SevenNet-0 (machine-learned potential) gives α-lanthanum dicarbide a volume of 17 Å³/atom. Experiment gives it a volume of 16.95 Å³/atom (diffraction).
PBEsol predicts that ZrTaNb2N4 (space group No. 187) has an elastic modulus C33 of 649.6 GPa, an elastic modulus C44 of 182.8 GPa, a Voigt-Reuss-Hill Poisson ratio ν_VRH of 0.245, a polycrystalline longitudinal sound velocity of 7.708 km/s, a polycrystalline shear wave velocity of 4.482 km/s and a Debye temperature from elastic wave velocities of 671.3 K.
LDA gives TaMo (space group No. 221) a volume of 16 Å³/atom.
PW91 predicts that L12 LuAl3 (space group No. 221) has a bulk modulus K of 79 GPa.
GW (G0W0 from PBE) gives magnesium oxide (MgO) (applied [001]–[110] shear of +4.5%) a calculated minimum direct energy gap of 6.954 eV. Experimentally, unstrained MgO (magnesia, Fm-3m) has a band gap of 7.8 eV.
PBEsol gives B2 CoAl (space group Pm-3m) (-1.5% biaxial strain in the (001) plane, other dimensions held) a bulk resistivity at room temperature of 4 uOhm cm. As measured, unstrained CoAl (Pm-3m) has a resistivity of 16.6 μΩ cm.
rev-vdW-DF2 predicts that ZrCu (space group No. 129) has a volume of 17 Å³/atom.
PET-OMAD-S (machine-learned potential) predicts that In4SbP3 (space group P-43m) has an E_form of -0.1 eV per atom.
rSCAN predicts that antifluorite Rb2S (space group Fm-3m) has a me* of 0.35 m0.
PBE gives TiSiC2 (space group P-4m2) a directionally averaged hole effective mass (harmonic mean) of 0.777 m0, a G_VRH of 78.71 GPa, a modulus of elasticity (Hill average) of 207.0 GPa, an elastic modulus C11 of 361.2 GPa and an elastic modulus C12 of 54.78 GPa.
PBE predicts that rutile osmium dioxide ((110) plane strained biaxially by -4.5%, remaining dimensions unchanged) has a DOS within ~0.2 eV of EF of 0.538 states/eV per atom, an E_strain of 129.1 meV/atom and a mean in-plane stress σ∥ (positive = tensile) of -46.40 GPa.
AM05 gives PtAgCu2 (space group No. 119) (remark: doubtful: it includes the strain energy of another functional's geometry) an E_form of 0.0 eV per atom.
GW (G0W0 from PBE) gives Li3As (space group P63/mmc) a calculated E_gap of 1.3 eV.
GW (G0W0 from PBEsol) predicts that InAl3Sb4 (space group P-43m) has a calculated minimum direct energy gap of 1.397 eV.
PBEsol predicts that ZrVSi2 (space group P4/mmm) has a direction-averaged ρλ of 13.39 10⁻¹⁶ Ω m², a resistivity–mean free path product in the basal plane of 13.93 10⁻¹⁶ Ω m², an out-of-plane (c-axis) ρλ product of 12.41 10⁻¹⁶ Ω m² and a Voigt-Reuss-Hill Poisson ratio ν_VRH of 0.369.
PBE gives Mg3ZnSe4 (space group No. 8) a me* of 0.17 m0.